{"formula": "α-SnCsI₃", "case": "uniaxial [111] strain of +2.4%", "xc": "GGA-PBE", "calculated direct gap E_g,dir [eV]": 0.392}
{"formula": "tetragonal TiPbO₃", "case": "(001) plane strained biaxially by -1%", "xc": "PBE0", "calculated direct gap E_g,dir [eV]": 4.533}
{"formula": "rhombohedral GeTe", "xc": "HSE03", "calculated direct gap E_g,dir [eV]": 0.636}
{"formula": "ordered Ba₃Si₀.₅Ge₀.₅O₅", "sg": "I4̄2m, No. 121", "case": "(110) plane strained biaxially by +1%", "xc": "vdW-DF-C09", "calculated direct gap E_g,dir [eV]": 3.198}
{"formula": "TiCdCl₆", "case": "freestanding sheet, +1.6% equibiaxial in-plane strain", "xc": "HSE", "calculated direct gap E_g,dir [eV]": 3.388}
{"formula": "PtZrP₂Cl₂", "sg": "Pm, No. 6", "case": "uniaxial [100] strain of +0.5%", "xc": "rev-vdW-DF2", "remark": "doubtful: the gap is so narrow that the bands may be crossed or inverted", "calculated direct gap E_g,dir [eV]": 0.203}
{"formula": "ordered Mg₀.₅Zn₀.₅O", "sg": "P3m1, No. 156", "xc": "DFT-LDA", "calculated direct gap E_g,dir [eV]": 1.234, "measured": "Mg0.5Zn0.5O (alloy, P63mc): band gap = 4.5 eV (film)"}
{"formula": "ordered Ba₀.₅Sr₀.₅O", "sg": "P4/mmm, No. 123", "xc": "GGA-PBE", "calculated direct gap E_g,dir [eV]": 2.294}
{"formula": "Cd8S5Se3", "sg": "Pm", "case": "-0.5% uniaxial strain along [001]", "xc": "HSE06@PBE", "calculated direct gap E_g,dir [eV]": 1.792}
{"formula": "AlAs", "case": "(110) plane strained biaxially by +0.8%", "xc": "GW (G₀W₀@PBEsol)", "calculated direct gap E_g,dir [eV]": 2.755, "measured": "unstrained AlAs (zinc blende, F-43m): smallest direct gap = 3.03 eV (300 K)"}
{"formula": "In5GaTe2Se4", "sg": "P3m1", "case": "+3.6% biaxial strain in the (0001) plane", "xc": "PBE+D3(BJ)", "calculated direct gap E_g,dir [eV]": 0.213}
{"formula": "CuLiClBr", "sg": "R3m, No. 160", "xc": "PBE0", "calculated direct gap E_g,dir [eV]": 3.781}